Computed values

We ran r2SCAN+rVV10 on a neutral Ta-on-Mo antisite in ordered TaW0.5Mo0.5N2 [P3m1, #156] (32 atoms/cell) and found that its density of states within about 0.4 eV of the Fermi level is 0.270 states/eV per atom.
When a neutral Ga vacancy (site 2 of 2) in CdGa2Se2Te2 [P1] (35-atom cell) is calculated with SOGGA, the net spin moment of the cell is 0.999 μB and the largest spin moment on one atom is 0.262 μB.
We ran DFT (r2SCAN) on the (100) surface of CdZnSe2 [Pmn21] (6.2 Å film) and found that its surface energy is 0.35 J/m².
We ran PET-MAD-S 1.6 (machine-learned potential) on ordered Mg3PdAl0.5Ga0.5 [Pmm2, #25] and found that its shear modulus (Hill average) is 28.85 GPa, its Young's modulus (Hill average) is 75.16 GPa, its highest zone-centre vibration of the computed cell is 351.9 cm⁻¹, its Poisson's ratio (Hill average) is 0.303, its longitudinal speed of sound in a polycrystal is 5.056 km/s and its transverse speed of sound in a polycrystal is 2.689 km/s.
When the (100) surface of Ti4Mo [I4/m, #87] (t_film = 10.7 Å) is calculated with MS1, the work function is 3.70 eV.
When Al8PAs6Sb [Pmm2] is calculated with hybrid DFT (HSE06), the theoretical widest gap near the Fermi level is 1.636 eV and the theoretical gap between filled and empty levels is 1.636 eV.
When a neutral Ti-on-Ta antisite in Ti5TaSb2 [P-4m2, #115] (32-atom simulation cell, with respect to the elemental phases) is calculated with AM05 (remark: doubtful: it includes the strain energy of another functional's geometry), the defect formation energy is -0.44 eV.
When a nanosheet of AsP [P2_1/m, #11] (1 layer thick) is calculated with rVV10, the ionization potential is 5.58 eV.
We ran DFT (r2SCAN) on the neutral Pb vacancy (next to 5 Se and 1 Te) in ordered PbS0.2Se0.6Te0.2 [I4mm, #107] (30-atom simulation cell, with respect to the elemental phases) and found that its defect formation energy is 2.66 eV.
When the (001) surface of MnPt6Ni5 [P2/m] (12.9 Å film) is calculated with hybrid DFT (HSE06) (remark: doubtful), the work function is 4.69 eV.
We ran hybrid DFT (HSE06) on the (001) surface of V2MoGe6 [C222, #21] (t_film = 19.7 Å) and found that its theoretical band gap is 0.00 eV.
We ran SOGGA on the neutral Ag vacancy in AgCu3 [P4/mmm, #123] (Cu-rich limit, 32-atom supercell) and found that its defect formation energy is 1.34 eV.
When B replacing C in Ni6Zn2C [P4/mmm, #123] (1 out of 4) is calculated with DFT (r2SCAN), the density of states within about 0.4 eV of the Fermi level is 0.644 states/eV per atom.
We ran SevenNet-0 (machine-learned potential) on LiLaO2 [P4/nmm, #129] and found that its volume is 14.6 Å³ per atom.
When the (010) surface of Sc2S3 [C2/c, #15] (t_film = 5.4 Å) is calculated with WC (remark: doubtful: it includes the strain energy of another functional's geometry), the surface energy is 0.58 J/m².
We ran MS-B86bl on the (10-10) surface of Mg2Ge [P-62m, #189] (t_film = 12.3 Å) and found that its work function is 3.52 eV.
When ordered Cd0.25Zn0.25Hg0.5S0.25Te0.75 [Amm2, #38] is calculated with hybrid DFT (HSE06), the hole mass (harmonic mean over directions) is 0.148 m_e and the energy of mixing from CdHg3STe3 and CdZn3STe3 in the Amm2 structure is -0.545 meV/atom.
When the (110) surface of Rh5Cu [P4/mmm] (5.7 Å film) is calculated with SevenNet-0 (machine-learned potential), the surface energy is 1.85 J/m².
When the (100) surface of LaTiO3 [C2/m, #12] (t_film = 13.1 Å) is calculated with hybrid DFT (HSE06) (remark: doubtful), the theoretical smallest direct gap is 0.559 eV. As measured, bulk LaTiO3 (Pnma) has a band gap of 0.2 eV (300 K, optical conductivity).
We ran hybrid DFT (HSE06) on the (010) surface of ordered Cd0.4Hg0.6S0.2Te0.8 [Cm, #8] (t_film = 4.5 Å) and found that its ionization potential is 5.75 eV.
When the neutral Nb vacancy (site 1 of 3) in ordered HfTa0.5Nb1.5N3 [P3m1, #156] (48 atoms/cell) is calculated with DFT (r2SCAN), the density of states within about 0.4 eV of the Fermi level is 0.273 states/eV per atom.
We ran HSE06+D3 on a nanosheet of TiSn2S6 [P-31m, #162] (2 layers thick) and found that its cleavage energy is 0.23 J/m².
We ran PET-OMat-S (machine-learned potential) on Bi replacing Te (site 2 of 2) in LaY2In3Te6 [C2/m, #12] (1 out of 18) and found that its substitution energy is 1.64 eV.
When Sn replacing Ti in alpha-Ti2O3 (1 out of 16) is calculated with DFT (r2SCAN) (remark: doubtful: the average over energy may be far from the value at the Fermi level itself, and can even change the other way), the density of states within about 0.4 eV of the Fermi level is 0.450 states/eV per atom.